First-principles data

- NiMoTi6 in I4/mmm, #139: PET-OMat-S (machine-learned potential) cell volume per atom 15.9 Å3/atom
- Sc5CoAg4 in P4/mmm: r2SCAN+rVV10 cell volume per atom 18.8 Å3/atom
- PbPd6ScGe in P-6, #174: SCAN+rVV10 cell volume per atom 16.2 Å3/atom
- PdSr in P2_1/m, #11: PBEsol (remark: doubtful: it relaxed to a cell whose proportions differ from the given one's by over 8%) cell volume per atom 26.2 Å3/atom
- Nb2O5 in C2/m, #12: HSE06 cell volume per atom 17.6 Å3/atom; vs observed: Nb2O5 (C2/c): volume 11.91 Å³/atom (diffraction)
- Zn4C4PN7 in P1, #1: PET-OMAD-S (machine-learned potential) cell volume per atom 14.0 Å3/atom
- YNa3Cl6 in R-3, #148: WC cell volume per atom 26.4 Å3/atom; vs observed: YNa3Cl6 (P21/c): volume 25.23 Å³/atom (293 K, diffraction)
- Ca4Co4SiGeN2 in C2/m: PBEsol cell volume per atom 16.4 Å3/atom
- ordered HfZr1.5Ti0.5In in Fmmm, #69: BEEF-vdW cell volume per atom 21.6 Å3/atom
- MoW2Ta2 in R-3m, #166: r2SCAN+SOC cell volume per atom 16.5 Å3/atom
- vysotskite (PdS) in P42/m: r²SCAN cell volume per atom 17.4 Å3/atom; vs observed: volume 17.08 Å³/atom (diffraction)
- CuYMgP2 in P3m1, #156: PET-OMat-S (machine-learned potential) cell volume per atom 19.1 Å3/atom
- spinel Sc2ZnSe4: rev-vdW-DF2 cell volume per atom 24.0 Å3/atom
- AcLa2O4Br in P4/mmm: HSE06 cell volume per atom 20.9 Å3/atom
- InAuYb in P-62m, #189: PBEsol cell volume per atom 22.3 Å3/atom; vs observed: volume 23.06 Å³/atom (293 K, diffraction)
- NiCa2 in P-1, #2: PBEsol cell volume per atom 27.7 Å3/atom